DFT results

Q: What does DFT-PBEsol give for ZrWN2 in P-3m1, #164?
A: The volumetric mass density is 11.56 g/cc, the average nearest-neighbor distance ⟨dNN⟩ is 2.208 angstrom, the lattice constant a is 2.923 angstrom, the unit cell dimension c is 5.885 angstrom and the average nearest-neighbor distance at the 6-coordinate W site is 2.177 angstrom.

Task: estimate the DFT-PBE result for a sheet of NbW2S5Se (+1.5% uniaxial strain along a shortest lattice vector).
Answer: lattice constant a 3.322 angstrom, b-axis length 16.95 angstrom, average nearest-neighbor distance ⟨dNN⟩ 2.436 angstrom, vertical height h between the lowest and highest atoms 3.282 angstrom, shortest center-to-vertex distance in the S coordination polyhedron 2.406 angstrom and maximum first-shell S–neighbour separation r_max 2.480 angstrom

Q: What does DFT (r2SCAN) give for SnTiTe4 in P-3m1, #164?
A: The electronic DOS in a window of about ±0.2 eV centered on the Fermi energy is 0.404 states/eV per atom.

Q: What does DFT-PBE give for HfTiO4 in P21 (-0.5% uniaxial strain along [100])?
A: The lattice constant a is 4.981 angstrom, the b-axis length is 5.069 angstrom, the unit cell dimension c is 5.191 angstrom, the volumetric mass density is 7.458 g/cc, the average nearest-neighbor distance ⟨dNN⟩ is 1.993 angstrom and the shortest center-to-vertex distance in the Ti coordination polyhedron is 1.873 angstrom.
Experimentally, unstrained HfTiO4 (Pbcn) has a density of 7.21 g/cm³.

Q: What does vdW-DF-C09 give for Ti2Pt2GeSi in Pmn21 (remark: doubtful: it includes the strain energy of another functional's geometry)?
A: The formation energy per atom is -0.9 eV/atom.

Task: estimate the MACE-MPA-0 (machine-learned potential) result for Sr2NbSnO6 in P4/mmm, #123.
Answer: VRH shear modulus G 72.07 GPa, VRH-averaged elastic modulus E 182.9 GPa, C11 227.8 GPa, C12 106.4 GPa, C13 65.18 GPa and C33 259.8 GPa

Q: What does DFT-PBE give for Al2PSb in R3m (at 2 GPa)?
A: The lattice constant a is 4.096 angstrom, the unit cell dimension c is 20.20 angstrom, the volumetric mass density is 3.508 g/cc, the average nearest-neighbor distance ⟨dNN⟩ is 2.445 angstrom, the shortest center-to-vertex distance in the Sb coordination polyhedron is 2.584 angstrom and the maximum first-shell Sb–neighbour separation r_max is 2.649 angstrom.

Q: What does PET-OMAD-S (machine-learned potential) give for GeSc2Te4 in I-4m2?
A: The min. optical phonon freq. at Γ (imag. as negative) is -28.92 cm⁻¹.

Task: estimate the DFT-PBE result for HfZrTi2O8 in C222, #21 (uniaxial strain ∥ [010]: +3%, transverse dimensions constant) (remark: doubtful).
Answer: harmonic mean of the directional hole effective masses 3.399 mₑ

Task: estimate the PET-OMat-S (machine-learned potential) result for In5NP3As in Cm, #8.
Answer: VRH shear modulus G 31.78 GPa and VRH-averaged elastic modulus E 81.36 GPa

Q: What does DFT-PBE give for IrH3 in R-3c, #167?
A: The formation energy per atom is 0.2 eV/atom.

Q: What does hybrid DFT (HSE06) give for rubidium hexafluoronickelate(IV) in Fm-3m, #225 (+3% equibiaxial strain in (001))?
A: The theoretical smallest direct gap is 4.359 eV.

Q: What does DFT-PBEsol give for Ru7Pt3 in Amm2, #38 (uniaxially strained by -1.2% along [001])?
A: The theoretical band gap Eg is 0.0 eV.

Q: What does vdW-DF give for KLaHf2O6 in I-42m (+1.5% uniaxial strain along [001])?
A: The strain-induced change in total energy is 2.405 meV/atom and the stress along the uniaxial loading direction (positive for tension) is 3.538 GPa.

Q: What does PBE0@PBE give for WMo3S6Se2 in Pm, #6 (uniaxially strained by -1% along [010])?
A: The theoretical band gap Eg is 2.0 eV.

Task: estimate the optB88-vdW result for cubic strontium titanate in Pm-3m, #221 (uniaxially strained by +2% along [001]).
Answer: strain-induced change in total energy 3.792 meV/atom and stress along the uniaxial loading direction (positive for tension) 5.210 GPa

Task: estimate the DFT-PBEsol result for Pd2Co3 in R-3m, #166 (+1.6% equibiaxial strain in (001)).
Answer: lattice constant a 2.651 angstrom, unit cell dimension c 30.96 angstrom, volumetric mass density 10.30 g/cc, average nearest-neighbor distance ⟨dNN⟩ 2.516 angstrom, shortest center-to-vertex distance in the Co coordination polyhedron 2.394 angstrom and maximum first-shell Co–neighbour separation r_max 2.651 angstrom

Task: estimate the DFT-PBEsol result for ordered InSb0.75P0.25 in P-43m, #215.
Answer: Vickers hardness HV from an empirical formula 3.388 GPa, longitudinal acoustic velocity (polycrystalline average) 3.743 km s⁻¹, transverse elastic wave velocity in the polycrystal 2.015 km s⁻¹ and elastic Debye temperature θD 210.7 K

Task: estimate the PW91 result for PbSi3Ge4 in P-4m2, #115.
Answer: formation energy per atom 0.1 eV/atom

Task: estimate the AM05 result for CsCl-type TiCu (relaxed from P4/mmm) (remark: doubtful: it includes the strain energy of another functional's geometry).
Answer: formation energy per atom 0.0 eV/atom
Experiment gives TiCu (P4/nmm) a formation enthalpy of -0.1153 eV/atom (calorimetry).

Q: What does WC give for MnFe2Al in R-3m (+2% biaxial strain in the (11-20) plane)?
A: The highest spin magnetic moment among all atomic sites is 2.059 μB.

Q: What does MS2 give for Nb4Sb2O in P-6m2, #187?
A: The volume is 18 Å³ per atom.

Task: estimate the DFT-PBE result for CoNiO2 in P2/m (-1% biaxial strain in the (010) plane).
Answer: volume 9 Å³ per atom

Task: estimate the DFT-PBE result for SrCo2P2 in I4/mmm (-0.8% uniaxial strain along [001]).
Answer: net magnetic moment μ 0.1 μB per atom